## ordered Mg0.25Zn0.75Se0.5Te0.5 (space group P3m1), +2.4% biaxial strain in the (0001) plane, other dimensions held
GGA-PBEsol results
mean electron effective mass: 0.12 m_e

## La2Ni12P7 (space group P-3)
GGA-PBE results
formation energy: -0.7 eV/atom

## delta′-dititanium nitride, +0.8% biaxial strain in the (001) plane
GGA-PBE results
density of states within about 0.2 eV of the Fermi level: 0.462 states/eV per atom
energy relative to the unstrained cell: 2.152 meV/atom
mean in-plane stress, positive in tension: 3.404 GPa

## KF (space group Fm-3m), -1% uniaxial strain along [001]
revPBE+D3(BJ) results
mean electron effective mass: 0.56 m_e

## ordered Ta0.5Nb0.5Sb (space group P1), P1 order with 69% unlike pairs
PET-OMAD-S (machine-learned potential) results
bulk modulus: 140 GPa

## MgY4Ni (space group F-43m)
GGA-PBE results
lattice constant a: 13.65 Å
experimental value: a = 13.676 Å (X-ray diffraction)

## GaB5N4As2 (space group P3m1)
LDA results
computed band gap: 0.0 eV

## FePt2Ni (space group Cmmm)
GGA-PBE results
density of states within about 0.4 eV of the Fermi level: 1.149 states/eV per atom
largest spin moment on one atom: 2.928 μB

## HfSiC2 (space group R3m), +2% biaxial strain in the (0001) plane
HSE06@PBE results
computed smallest direct gap: 2.223 eV

## YCr2Ge (space group Ama2)
GGA-PBE results
formation energy: -0.1 eV/atom

## ordered In0.5Ga0.5S (space group P-6m2), on the lattice of InGaSe2
GW (G0W0 from PBE) results
computed smallest direct gap: 1.363 eV

## monoclinic zinc tungstate, +1% uniaxial strain along [010]
GGA-PBE results
remark: doubtful
hole mass (harmonic mean over directions): 1.164 m_e

## In3AlSb3As (space group R3m)
GGA-PBE results
lowest optical phonon at the zone centre (negative if imaginary): 39.88 cm⁻¹

## Cd3BiNAs2 (space group P-6m2)
rSCAN results
density of states within about 0.2 eV of the Fermi level: 0.166 states/eV per atom

## ordered Zr0.5Ti0.5O2 (space group I-4m2), +4.5% biaxial strain in the (001) plane, other dimensions held
AM05 results
energy relative to the unstrained cell: 63.75 meV/atom
mean in-plane stress, positive in tension: 15.64 GPa

## SrHfSb2Te2 (space group P4mm), -0.75% biaxial strain in the (100) plane
GGA-PBEsol results
energy relative to the unstrained cell: 0.539 meV/atom
mean in-plane stress, positive in tension: -0.491 GPa

## copper(II) selenide (space group P4/nmm)
r²SCAN+rVV10 results
density of states within about 0.2 eV of the Fermi level: 0.673 states/eV per atom
mean Fermi velocity: 4.541 10⁵ m/s

## wurtzite CdSe (space group P63mc)
LDA results
shear modulus (Hill average): 16.07 GPa
Young's modulus (Hill average): 43.98 GPa
elastic constant C11: 77.98 GPa
elastic constant C12: 47.47 GPa
elastic constant C13: 40.42 GPa
experimental value: shear modulus 15.3 GPa, Young's modulus 50 GPa, C11 74 GPa (single crystal, 298 K), C12 45.2 GPa (single crystal, 298 K), C13 38.9 GPa

## HfSi5C6 (space group P3m1)
GGA-PBEsol results
density: 4.831 g/cm³
mean distance to the nearest neighbour: 1.908 Å
lattice constant a: 3.149 Å
lattice constant c: 15.64 Å
mean distance from the Hf site to its 4 nearest neighbours: 2.093 Å

## Na4SrS2F2 (space group P4/mmm)
PBE+D3(BJ) results
remark: without LO-TO splitting
highest zone-center phonon frequency: 320 cm-1

## Re3Ir (space group I4/mmm), -1% biaxial strain in the (001) plane
r²SCAN results
lattice constant a: 3.836 Å
lattice constant c: 7.818 Å
density: 21.67 g/cm³
mean distance to the nearest neighbour: 2.713 Å
shortest distance from Ir to its first shell of neighbours: 2.713 Å
longest distance from Ir to its first shell of neighbours: 2.738 Å

## ordered CdSe0.5Te0.5 (space group R3m), -2.4% biaxial strain in the (0001) plane
GGA-PBEsol results
volume: 30 Å³/atom

## HgSiNP (space group P3m1), -0.75% uniaxial strain along [11-20]
PET-OMat-S (machine-learned potential) results
volume: 18 Å³/atom

## rhombohedral Bi2Se3 (space group R-3m)
PBE+D3(BJ) results
lattice constant a: 4.145 Å
lattice constant c: 28.42 Å
density: 7.714 g/cm³
mean distance to the nearest neighbour: 2.905 Å
shortest distance from Se to its first shell of neighbours: 2.865 Å
longest distance from Se to its first shell of neighbours: 3.069 Å
experimental value: a = 4.143, c = 28.676 Å (tetradymite, 298 K), density 7.51 g/cm³ (298 K)

## Ta2Ni2Ga (space group P4/mbm)
GGA-PBE results
volume: 15 Å³/atom

## ordered Sc0.5Al0.5N (space group P3m1), +3% biaxial strain in the (0001) plane
GGA-PBE results
remark: without LO-TO splitting
highest zone-center phonon frequency: 622 cm-1

## Fe2PtNi (space group Pmmm), +1.6% biaxial strain in the (010) plane, other dimensions held
LDA results
density of states within about 0.2 eV of the Fermi level: 0.730 states/eV per atom
mean Fermi velocity: 3.528 10⁵ m/s
spin polarisation near the Fermi level: -38.10 %
largest spin moment on one atom: 2.620 μB

## spinel magnesium gallate, -3% biaxial strain in the (001) plane
GGA-PBEsol results
lowest optical phonon at the zone centre (negative if imaginary): 123.7 cm⁻¹
mean electronic relative permittivity: 3.647
long-wavelength refractive index (mean over directions): 1.910
birefringence (extraordinary less ordinary index): 0.012
experimental value: unstrained MgGa2O4 (spinel, Fd-3m): refractive index 1.869 (single crystal, at 800 nm, ellipsometry)

## PbSiP2 (space group P3m1)
r²SCAN+rVV10 results
remark: doubtful
hole mass (harmonic mean over directions): 0.473 m_e

## CoCu3 (space group Cmmm)
PET-OMat-S (machine-learned potential) results
volume: 12 Å³/atom

## half-Heusler NiMnSb
LDA results
density of states within about 0.2 eV of the Fermi level: 0.291 states/eV per atom
mean Fermi velocity: 7.017 10⁵ m/s
spin polarisation near the Fermi level: 59.91 %
largest spin moment on one atom: 3.405 μB
experimental value: ordered moment 3.85 μB (half-Heusler, for Mn, spin moment only, XMCD sum rules)

## B8 barium oxide, -0.5% biaxial strain in the (0001) plane
r²SCAN results
remark: without LO-TO splitting
highest zone-center phonon frequency: 435 cm-1
experimental value: unstrained BaO (Fm-3m): highest zone-centre phonon 146 cm⁻¹ (infrared TO mode)